First-principles data

Compound	Symmetry	Method	Remark	Result	experiment
Ba2Pt3O8	No. 12	HSE06 hybrid DFT	-	calculated min. direct gap 2.61 eV; calculated band gap with SOC 2.56 eV; calculated lowest direct energy gap with spin–orbit effects 2.68 eV	-
ordered Ba0.2Sr0.8NbO3	No. 123	r2SCAN meta-GGA	metallic, and in good metals electrons carry most of the heat	bulk/shear modulus ratio 2.05; longitudinal sound velocity 7.24 km/s; shear wave velocity 3.94 km/s; Debye sound velocity vD 4.39 km/s; ΘD 552 K; minimum lattice thermal conductivity 1.5 W/mK	-
BaSmFe2O5	No. 123	r2SCAN+U	-	hole eff. mass (ab plane) 3.5 mₑ; effective mass of holes in the c direction 0.85 mₑ	-
fcc Nd	Fm-3m	r2SCAN meta-GGA	-	shear modulus G 16.7 GPa; Young modulus 43.0 GPa; ν 0.29; calculated density 6.74 g/cm^3; bulk modulus −V(∂P/∂V) 33.4 GPa; universal anisotropy index A^U 1.3	Nd (P63/mmc): bulk modulus = 32.9 GPa; Nd (approximately A3 (hexagonal), P63/mmc): Poisson's ratio = 0.306; Nd (α, double close-packed hexagonal, P63/mmc): shear modulus = 16.3 GPa (300 K); Nd (α, hexagonal, P63/mmc): density = 7.01 g/cm³ (293 K); Nd (α-La type, P63/mmc): Young's modulus = 41.4 GPa (298 K)
Pd3Cu3Ag	No. 176	r2SCAN meta-GGA	-	absolute value of eQV_zz/h at the copper nucleus 7.43 MHz; position of the highest-frequency peak in the copper NQR spectrum 4.19 MHz; electric field gradient (EFG) Vzz at silver nuclei 2.88 ×10²¹ V/m²; EFG asymmetry parameter η at the Ag site 0.00	-
Sc3IrIn2	Cmmm	r2SCAN meta-GGA	-	ρλ along the worst axis 44.0 ×10⁻¹⁶ Ω m²	-
Ca6InN5	No. 193	r2SCAN meta-GGA	-	electron effective mass mn* (density of states) 0.39 mₑ; effective density of states in the conduction band at 300 K 6e+18 cm^-3; energy separation to the next conduction band 0.96 eV; hole mass 5.2 mₑ; mh* (DOS) 6.6 mₑ; Nv at 300 K 4.2e+20 cm^-3	-
Sr2VO(AsO4)2	No. 9	HSE06 hybrid DFT	-	calculated energy gap 3.2 eV	-
Nb3MnGa2C2	P3m1	r2SCAN meta-GGA	-	electric field gradient (EFG) Vzz at manganese nuclei -0.42 ×10²¹ V/m²; EFG asymmetry parameter η at the Mn site 0.00; absolute value of eQV_zz/h at the manganese nucleus 3.36 MHz; position of the highest-frequency peak in the manganese NQR spectrum 1.01 MHz	-
Mn5Rh3	Cmmm	r2SCAN meta-GGA	-	mean ε2 over 800–2500 nm (interband only, no Drude term) 36	-
PaSbSe4	C2/m	r2SCAN+rVV10	-	electron effective mass along b 2.4 mₑ; effective mass of electrons along the crystallographic c axis 2.4 mₑ; me* (⊥ bc) 48 mₑ	-
Pt2GaCrO8	No. 65	r2SCAN meta-GGA	-	mean Cr spin magnetic moment including the spin polarization it induces 1.14 Bohr magnetons	-
Y2Ru5B4	Fmmm	r2SCAN meta-GGA	-	real part of the dielectric constant at a wavelength of 633 nm 0.33; imaginary dielectric function ε2(633 nm) 12	-
LaRh2Sn	No. 166	r2SCAN meta-GGA	-	occupation n_5d per La atom 2.0; barycentre of the filled part of the La 5d band referenced to the Fermi energy -2.50 eV; occupation n_4f per La atom 0.2; barycentre of the filled part of the La 4f band referenced to the Fermi energy -1.81 eV; occupation n_4d per Rh atom 8.5; barycentre of the filled part of the Rh 4d band referenced to the Fermi energy -2.22 eV	-
Sc3Au2Zn	No. 123	r2SCAN meta-GGA	-	mean Bader basin volume V_Bader of Sc 11.4 Å3; mean Bader basin volume V_Bader of Au 28.1 Å3; mean Bader basin volume V_Bader of Zn 23.8 Å3	-
HfAu4Zn5	No. 123	r2SCAN meta-GGA	-	bandwidth of hyperbolic dispersion 0.00 eV; mean ε2 over 800–2500 nm (interband only, no Drude term) 49	-
MnFe2	No. 71	r2SCAN meta-GGA	-	N(EF) 0.67 per eV per atom	-
CsBaPSe4	No. 11	r2SCAN+rVV10	-	mean net atomic charge of Cs from Bader analysis 0.82 e; mean net atomic charge of Ba from Bader analysis 1.47 e; mean net atomic charge of P from Bader analysis 0.54 e; mean net atomic charge of Se from Bader analysis -0.71 e	-
VPd12Au3	No. 123	r2SCAN meta-GGA	-	magnetization M 0.0 μ_B/atom	-
V2RhPd6	No. 12	r2SCAN meta-GGA	-	plasma energy 2.74 eV; RMS Fermi velocity 2.11 ×10⁵ m/s; resistivity–mean free path product (ρλ) 15.3 ×10⁻¹⁶ Ω m²; lowest plasma frequency ωp 2.60 eV; maximum plasma frequency 2.90 eV; resistivity scaling figure of merit ρλ for the best axis 14.1 ×10⁻¹⁶ Ω m²	-
Ca2FeO4	No. 139	r2SCAN+U	-	calculated band gap Eg of the nonmetallic spin channel 1.33 eV	-
Y4SnAsTe2	No. 10	r2SCAN+rVV10	-	bulk modulus K 67 GPa	-
Sc3In	Pm-3m	r2SCAN meta-GGA	-	local magnetic moment on Sc 0.48 Bohr magnetons; local magnetic moment on In -0.07 Bohr magnetons	Sc3In (P63/mmc): ordered moment = 0.045 μB (for Sc, zero-field magnetization extrapolated to T = 0)
Ho3Al2	No. 136	r2SCAN meta-GGA	-	11 component of the elastic stiffness tensor in Voigt notation 109 GPa; 12 component of the elastic stiffness tensor in Voigt notation 47.1 GPa; 13 component of the elastic stiffness tensor in Voigt notation 39.6 GPa; 33 component of the elastic stiffness tensor in Voigt notation 109 GPa; 44 component of the elastic stiffness tensor in Voigt notation 46.9 GPa; 66 component of the elastic stiffness tensor in Voigt notation 50.7 GPa	-